DFT results

compound	space group	system	theory	remark	result	experimental value
orthorhombic LaGaO3	Pnma	+3% shear strain between [001] and [010]	r2SCAN	without LO-TO splitting	top zone-centre optical mode 708 cm-1	-
WCr2	Fd-3m	-	LDA	without LO-TO splitting	top zone-centre optical mode 451 cm-1	-
Mg3NSb	Pm-3m	-	PET-OMat-S (machine-learned potential)	-	orientation-averaged phonon thermal conductivity at 300 K 6.784 W m-1 K-1; lattice thermal conductivity (κxx + κyy + κzz)/3 at 300 K with one isotope per element 6.940 W m-1 K-1	-
MgAlInS4	P222	-	PBEsol	-	directional harmonic mean hole mass ⟨1/mh*⟩⁻¹ 1.217 m0; Hill shear modulus 18.90 GPa; Young's modulus (Voigt–Reuss–Hill average) 49.28 GPa; highest Γ-point phonon frequency of the simulation cell 456.7 cm-1; ΔH_mix relative to MgIn2S4 (P-42m) and MgAl2S4 (P-42m) -4.671 meV atom⁻¹; ν_VRH 0.303	-
MgTiF6	Fm-3m	-	evGW@r2SCAN	-	computed energy band gap 11.80 eV	-
CsKH2I4	I422	at 2 GPa	r2SCAN	without LO-TO splitting	top zone-centre optical mode 849 cm-1	-
TaNbAsBi	Pc	-	PBEsol	-	electronic DOS in a window of about ±0.2 eV centered on the Fermi energy 0.232 states/eV per atom	-
ordered RhCd0.5Hg1.5	Cmmm	+3% uniaxial strain along [010]	HISS+SOC	-	electronic DOS in a window of about ±0.2 eV centered on the Fermi energy 0.242 states/eV per atom; strain energy 5.124 meV atom⁻¹; uniaxial tensile stress (negative in compression) 2.972 GPa	-
HfTaAg	P4/nmm	-	r2SCAN	-	phonon-limited basal-plane resistivity at 300 K 25.02 μΩ·cm; c-axis electron-phonon resistivity at 300 K 44.20 μΩ·cm; λep 0.591; electron MFP at 300 K 4.151 nm	-
ordered In0.5Al0.5P	Pmm2	-	r2SCAN	-	speed of sound (shear waves, polycrystal) 3.381 km/s; Debye temperature (elastic) 394.5 K	-
Al4As3Sb	Pmm2	-	HSE06	-	computed minimum direct energy gap 1.509 eV	-
BeHgZnS3	Imm2	-1.5% biaxial strain in the (100) plane	PBEsol	-	lowest optical-branch frequency at the BZ center (negative for an imaginary mode) 36.70 cm-1	-
MoCuNi2	I4/mmm	-	PET-OMat-S (machine-learned potential)	-	average volume per atom 12.1 Å³/atom	-
Li2SrTe2	P-3m1	-	PET-OMat-S (machine-learned potential)	without LO-TO splitting	top zone-centre optical mode 308 cm-1	-
CaIn2PbBr6	R3	+3% uniaxial strain along [0001], other dimensions held	sX-LDA	-	computed energy band gap 3.44 eV	-
scheelite-type SrMoO4	-	+0.75% biaxial strain in the (001) plane	r2SCAN	-	length of lattice vector a 5.452 Å; c lattice constant 11.91 Å; theoretical density 4.646 g/cm^3; avg. NN distance rNN 1.909 Å; shortest bond length from Sr to its first coordination sphere 2.580 Å; distance from strontium to the furthest atom in its first coordination sphere 2.637 Å	unstrained SrMoO4 (I41/a): a = 5.39, c = 12.021 Å (diffraction); unstrained SrMoO4 (scheelite, I41/a): density 4.662 g/cm³